Simulation summary

At the r2SCAN+rVV10 level, PtNiSTe [R3m, rhombohedral] (remark: doubtful: it includes the strain energy of another functional's geometry) shows a formation energy of -0.2 eV/atom. At the r2SCAN meta-GGA level, SrHfRu4Si4 [C2/m, monoclinic] (-1.6% biaxial strain in the (010) plane) shows a calculated energy gap of 0.0 eV. At the DFT (PBE) level, NaCl-type BaTe (-1.2% uniaxial strain along [001]) shows a strain-induced change in total energy of 1.380 meV atom⁻¹ and a uniaxial normal stress (compression negative) of -0.839 GPa. According to DFT (PBE), RuCoNi3Al5 [Amm2, orthorhombic] (+1.5% uniaxial strain along [010]) has an average volume per atom of 12 Å3/atom. At the r2SCAN+rVV10 level, WCl6 [Im-3m] (-0.5% biaxial strain in the (001) plane) shows an average volume per atom of 34 Å3/atom. Measurements on unstrained WCl6 (R-3) find a volume of 25.50 Å³/atom (diffraction). According to DFT (PBEsol), ZrN [P63/mmc, hexagonal] (started as P-3m1) has a calculated energy gap of 0.0 eV. Experiment gives ZrN (Fm-3m) a band gap of 0 eV (a metal, no gap). According to r2SCAN meta-GGA, In2NAs [P-4m2, tetragonal] has an elastic stiffness constant C33 of 108.2 GPa, an elastic stiffness constant C44 of 40.38 GPa, a VRH Poisson's ratio of 0.333, a Vickers hardness HV from an empirical formula of 4.882 GPa, a longitudinal wave speed cL in a polycrystal of 4.564 km/s and a polycrystalline transverse sound velocity of 2.285 km/s. According to revPBE, FeCoSi4 [R-3m, rhombohedral] has an electronic density of states near the Fermi level (within about 0.4 eV) of 0.575 states/eV per atom. At the LDA+SOC level, LaPt3B [P6/mmm, hexagonal] (-0.8% biaxial strain in the (0001) plane) shows an electronic density of states near the Fermi level (within about 0.2 eV) of 0.421 states/eV per atom. At the DFT (PBE) level, WNbCo4 [F-43m] shows a magnetic moment of 0.1 Bohr magnetons per atom. At the DFT (PBEsol) level, Sc3YN [Pm-3m, cubic] shows a compression modulus of 82 GPa. According to DFT (PBE), Mn4Fe8GeSi3 [R3m, rhombohedral] has a formation energy of -0.3 eV/atom. At the MEAM (force field) level, CoFeNi6 [Cmmm] (remark: without LO-TO splitting) shows a highest phonon wavenumber at q = 0 (without LO–TO splitting) of 308 cm⁻¹. At the MACE-MPA-0 (machine-learned potential) level, BAlN2 [P3m1, trigonal] shows an average volume per atom of 8 Å3/atom. According to PBE+D4, In3P2As [I-4m2, tetragonal] has a formation energy of -0.2 eV/atom. According to DFT-LDA, ordered W0.75Mo0.25O3 [Cmmm, orthorhombic] has an average volume per atom of 14 Å3/atom. According to DFT-LDA, ordered Hg0.5Zn0.5S [P3m1, trigonal] (-1.2% biaxial strain in the (0001) plane) (remark: without LO-TO splitting) has a highest phonon wavenumber at q = 0 (without LO–TO splitting) of 350 cm⁻¹. According to DFT-LDA, TlAlSb2 [P-4m2, tetragonal] (+4.5% shear strain between [100] and [001]) has a strain-induced change in total energy of 5.628 meV atom⁻¹ and a τ of 1.252 GPa. At the SevenNet-l3i5 (machine-learned potential) level, La2ScGaO6 [Fm-3m] shows an average volume per atom of 13 Å3/atom. At the HSE06@PBE level, ordered In0.5Al0.5P [P-4m2, tetragonal] (+2% biaxial strain in the (001) plane, other dimensions held) shows a calculated direct gap Eg,dir of 2.139 eV. As measured, In0.5Al0.5P (alloy, F-43m) has a smallest direct gap of 2.61 eV (film, 6e+17 carriers per cm³, p-type cladding layer in laser structure, photoreflectance). According to PET-OMat-S (machine-learned potential), YAP (YAlO3) (-1% uniaxial strain along [001]) has a strain-induced change in total energy of 0.889 meV atom⁻¹ and a uniaxial normal stress (compression negative) of -2.737 GPa. According to DFT (PBEsol), beta-Si3N4 (+1.5% uniaxial strain along [0001]) has an effective mass of electrons of 0.49 mₑ. Measurements on Si3N4 (amorphous) find an electron mass of 0.5 m_e (film, approximate value). At the DFT (PBEsol) level, KMgSb [P4/nmm, tetragonal] shows a calculated energy gap of 1.3 eV. According to DFT (PBE), IrWO5 [Amm2, orthorhombic] has an electronic density of states near the Fermi level (within about 0.2 eV) of 0.264 states/eV per atom.